Computed values

1. TiS (P63/mmc), -0.8% biaxial strain in the (10-10) plane: DFT-HSE06 volume per atom 14.3 A^3/atom; vs measured: unstrained TiS (P63/mmc): volume = 15.18 Å³/atom (diffraction)
2. Zn2HgS2Te (P3m1, no. 156): HISS theoretical E_g 0.40 eV
3. Hf3S5Te (P3m1, no. 156): r2SCAN+rVV10 volume per atom 23.7 A^3/atom
4. CuFeS (P4/nmm, no. 129): PBEsol+DMFT largest screened d-shell local moment in the paramagnetic phase 0.287 Bohr magnetons, largest equal-time local magnetic moment of any d shell 1.776 Bohr magnetons, quasiparticle mass renormalisation 1.420
5. GaBiSO6 (P312, no. 149): r2SCAN+D3(BJ) lowest Γ-point phonon frequency excluding acoustic modes (imaginary reported as negative) 86.20 1/cm, mean clamped-ion dielectric constant 4.721, n_avg (long-wavelength limit, mean over directions) 2.173, double refraction (n_e − n_o) 0.055
6. Ru3TaGe2 (P4/mmm, no. 123), uniaxial [001] strain of +0.8%: DFT-r2SCAN (remark: doubtful) energy difference ΔE with respect to the unstrained lattice 0.807 meV per atom
7. Sr2MgZn (P4/mmm): PBEsol+SOC lowest Γ-point phonon frequency excluding acoustic modes (imaginary reported as negative) 79.42 1/cm
8. Al2CdZn2 (I4/mmm, no. 139), at the lattice parameters of Zn2InAl2: r2SCAN+SOC average DOS within approximately ±0.2 eV of the Fermi level 0.389 states/eV per atom
9. ZrLi2KCsTe4 (P2, no. 3): DD-RSH-CAM theoretical E_g 3.11 eV
10. TaBi2NaO6 (R3, no. 146), (10-10) in-plane biaxial strain of -3%: AM05 theoretical E_g 2.85 eV
11. Cu10NiCo (C2/m, no. 12): EAM (force field) bulk modulus B_0 134 GPa
12. Mo5Ta (P2/m, no. 10), uniaxial [100] strain of -2%: EAM (force field) (remark: without LO-TO splitting) maximum zone-center phonon frequency (no LO-TO splitting) 273 1/cm
13. Al2Si2S5O (Cm, no. 8): AM05 (remark: doubtful: it includes the strain energy of another functional's geometry) mixing energy relative to AlSiO3 and AlSiS3 in the P-31m structure 63.29 meV per atom
14. Ga2Ca3As4 (C2/c, no. 15): r2SCAN+SOC volume per atom 24.3 A^3/atom
15. CdSrK2Cl6 (Fm-3m, no. 225): DFT-PBEsol (remark: without LO-TO splitting) maximum zone-center phonon frequency (no LO-TO splitting) 293 1/cm
16. Fe2GdSi2 (I4/mmm, no. 139): DFT-PBEsol density 7.380 g cm⁻³, average nearest-neighbour interatomic distance 2.409 Å, a 3.925 Å, cell length c 9.495 Å, Fe-site bond length averaged over the 4 nearest neighbours 2.247 Å